First-principles data

SnSi5Ge6 (P31m), P replacing Ge (site 3 of 3), sublattice concentration 1/18
functional: r2SCAN+SOC
remark: doubtful: it includes the strain energy of another functional's geometry
substitutional energy: 0.38 eV

zinc-blende SiGe (F-43m), (110) surface, 6.0 Å film, hydrogen-capped
functional: PBE0@PBE
calculated energy band gap: 2.92 eV
lab value: Si0.5Ge0.5 (alloy, amorphous): optical gap 1.45 eV (film, hydrogenated a-Si,Ge:H, about 50 at.% Ge, glow discharge, Tauc plot)

CuO (copper(II) oxide) (P42/mmc), (101) slab, 7.6 Å thick film
functional: PBEsol
average nearest-neighbor distance ⟨dNN⟩: 1.856 Å
film thickness measured between the outermost atomic centers: 6.056 Å
shortest interatomic distance: 1.819 Å

MnP-type platinum silicide
functional: LDA
remark: doubtful: it includes the strain energy of another functional's geometry
formation energy: -0.70 eV atom⁻¹
lab value: formation enthalpy -120 kJ/mol (298.15 K)

IrPdGe (P4/nmm), (100) surface, 7.7 Å film
functional: RPBE
remark: doubtful: it includes the strain energy of another functional's geometry
surface energy: 1.26 J m-2

lithium iron phosphide (LiFeP) (P4/nmm), S replacing P, sublattice concentration 1/8
functional: PBE
substitutional energy: -0.15 eV

tantalum molybdenum nitride (TaMoN) (P4/nmm), P replacing N, sublattice concentration 1/8
functional: RPBE
remark: doubtful: it includes the strain energy of another functional's geometry
substitutional energy: 2.89 eV

Ni (Fm-3m), (001) surface, 10.5 Å film
functional: PBE
net spin moment: 0.68 μ_B/atom

cesium selenide (Cs2Se3) (Cmc21), (100) slab, 12.2 Å thick film
functional: PBE0@PBE
ionization potential (IP): 5.42 eV

In5P2AsSb2 (R3m), (11-20) slab, 4.4 Å thick film
functional: PBEsol
electron affinity: 3.66 eV

Pd6TeSe5 (R32)
functional: PBE
remark: doubtful: it includes the strain energy of another functional's geometry
formation energy: -0.21 eV atom⁻¹

BiSb3STe3Se2 (Cm)
functional: r2SCAN+D3(BJ)
remark: doubtful: it includes the strain energy of another functional's geometry
enthalpy of mixing ΔH_mix from the Cm end members BiSb3STe5 and BiSb3SSe5: 25.84 meV atom⁻¹

Al-Co compound Al3Co (Pm-3m)
functional: LDA
electronic DOS in a window of about ±0.2 eV centered on the Fermi energy: 0.363 states/eV per atom
Fermi-surface average of vF: 5.651 10⁵ m/s

FePtNi2 (Pmmm)
functional: LDA
unit cell dimension a: 2.582 Å
b-axis length: 3.474 Å
c: 5.174 Å
ρ: 13.18 g/cm^3
average nearest-neighbor distance ⟨dNN⟩: 2.462 Å
shortest interatomic distance: 2.402 Å

strontium copper antimonide (SrCuSb) (P63/mmc), neutral Sr antisite on the Sb site, 24 atoms per supercell
functional: PBEsol
remark: doubtful
electronic DOS in a window of about ±0.4 eV centered on the Fermi energy: 0.420 states/eV per atom

cubic BaSnO3 (Pm-3m)
functional: r2SCAN
mean atomic volume: 14.1 A^3/atom
lab value: volume 13.87 Å³/atom (diffraction)

Si3CGe2 (I-4m2), neutral vacant C site, 30 atoms per supercell, pure elements as reference
functional: PBEsol
formation energy: -0.57 eV

PbSO3 (lead(II) sulfite) (P21/m), (010) slab, 10.6 Å thick film
functional: LDA
calculated energy band gap: 3.02 eV

Si6C4SnGe (P1)
functional: PBEsol
electronic DOS in a window of about ±0.4 eV centered on the Fermi energy: 0.202 states/eV per atom

Zr2Si (I4/mcm)
functional: PBEsol
formation energy: -0.85 eV atom⁻¹
lab value: formation enthalpy -210 kJ/mol (298 K)

Ru5Cu2Al7 (P4/mmm)
functional: PBE
electronic DOS in a window of about ±0.4 eV centered on the Fermi energy: 0.477 states/eV per atom

HfO2 (hafnia), film with its surfaces parallel to the (100) planes, slab thickness of about 7 Å
functional: PBEsol
ionization potential (IP): 5.80 eV

MoS2 (molybdenum disulphide), neutral S antisite on the Mo site in a sheet, in-plane strain εxx = εyy = -2.4%, 36 atoms per cell
functional: PBE
thickness excluding van der Waals radii: 3.197 Å
average outward displacement of the defect's nearest neighbors: 0.042 Å
largest displacement of a host atom: 0.079 Å

scandium indium aluminum nitride (ScIn2AlN4), film with its surfaces parallel to the (010) planes, film thickness ~8 Å, plane indexed on the ordered lattice
functional: PBE+rVV10L
ionization potential (IP): 4.90 eV